Simulation summary

| crystal | space group | case | experimental value | functional | remark | result |
|---|---|---|---|---|---|---|
| SrRu2GeP | I4mm | - | - | PBEsol | - | bulk elastic modulus 96 GPa |
| HfGe2 | Cmcm | - | volume = 18.03 Å³/atom (diffraction) | HSE06 | - | volume per atom 17.8 Å³ per atom |
| HfNbMn2 | P4/mmm | - | - | PBEsol | - | polycrystalline longitudinal sound velocity 5.365 km/s; aggregate shear-wave velocity VS 2.751 km/s; Debye temperature from elastic wave velocities 376.4 K |
| Mg2Pb3S3Se2 | R-3m | - | - | HISS | - | lowest optical phonon frequency at Γ (imaginary shown as negative) 33.66 cm-1 |
| MgYInSiO6 | R3 | - | - | HSE06 | - | calculated density 5.697 g/cc; mean nearest-neighbour (NN) spacing 1.889 angstrom; unit cell dimension a 5.243 angstrom; c 12.94 angstrom; mean bond length at the Y site for 3-fold coordination 2.177 angstrom; mean bond length at the In site for 3-fold coordination 2.134 angstrom |
| fcc Au | - | (111) plane strained biaxially by -1.5% | unstrained Au (Fm-3m): volume = 16.96 Å³/atom (diffraction) | SevenNet-0 (machine-learned potential) | - | volume per atom 18.1 Å³ per atom |
| Al4BAs5 | R3m | - | - | MGGAC | - | me* 0.16 m0 |
| LaCr2Si2C | P4/mmm | +1% strain along the [001] axis, no transverse cell relaxation | - | r2SCAN | - | near-Fermi-level density of states (DOS, window half-width ≈ 0.2 eV) 0.574 states/eV per atom; E(ε) − E(0) 1.229 meV per atom; σ_uniaxial (tensile > 0) 2.617 GPa |
| CdHg2Zn2O5 | R3m | - | - | LDA | doubtful: it includes the strain energy of another functional's geometry | ΔHf -0.99 eV per atom |
| Ga4AlP2Sb3 | R3m | at the lattice parameters of Ga4AlP2As3 | - | PBEsol | - | calculated electronic band gap 0.00 eV |
| Hf3BN | R3m | - | - | r2SCAN+D3(BJ)-ATM | - | ΔHf -1.02 eV per atom |
| LuSbS | I4/mmm | - | - | PBEsol | - | ΔHf -1.29 eV per atom |
| Rb2AlF6 | P-3m1 | - | - | WC | - | elastic stiffness coefficient c33 30.83 GPa; elastic stiffness coefficient c44 9.92 GPa; Hill-averaged Poisson ratio 0.318; polycrystalline longitudinal sound velocity 3.331 km/s; aggregate shear-wave velocity VS 1.721 km/s; Debye temperature from elastic wave velocities 231.8 K |
| Ru2Si3 | I4/mmm | at the lattice parameters of Ru2Al3 | - | r2SCAN | - | mean nearest-neighbour (NN) spacing 2.516 angstrom; average nearest-neighbor distance at the 14-coordinate Si site 2.765 angstrom |
| Sb4Se3 | Pnma | at p = 1 GPa | - | N12-SX | - | calculated electronic band gap 1.53 eV |
| Ca6ZrSe8 | Fm-3m | - | - | LDA | doubtful: it includes the strain energy of another functional's geometry | ΔHf -1.92 eV per atom |
| La6InAgZn4 | I4/mmm | - | - | HSE12 | - | near-Fermi-level density of states (DOS, window half-width ≈ 0.4 eV) 0.749 states/eV per atom |
| LiNbO3-type ZnSnO3 | R3c | +3% uniaxial strain along [1-100] | unstrained ZnSnO3 (R3c): band gap = 3.4 eV | LDA | - | calculated minimum direct band gap 1.261 eV |
| In3Ga2AsSb4 | R3m | ε_[0001] = -2.25%, uniaxial | - | LDA | - | volume per atom 29.8 Å³ per atom |
| Cs3RbLi2P2 | Pm | - | - | HSE06 | - | calculated electronic band gap 1.58 eV |
| SrAg2Se2 | I4/mmm | - | - | MS0 | - | me* 0.13 m0 |
| Pt2CuAl2 | P3m1 | - | - | PBEsol | - | near-Fermi-level density of states (DOS, window half-width ≈ 0.2 eV) 0.459 states/eV per atom; shear modulus (VRH average) 33.43 GPa; polycrystalline Young's modulus (Hill) 93.99 GPa; elastic stiffness coefficient c11 229.9 GPa; elastic stiffness coefficient c12 140.4 GPa; elastic stiffness coefficient c13 119.6 GPa |
| BaSnWO6 | P312 | - | - | LDA+U | - | volume per atom 15.3 Å³ per atom |
| CaBiBO4 | C2/m | - | - | r2SCAN | doubtful: two programs disagree under PBEsol | calculated electronic band gap 4.07 eV |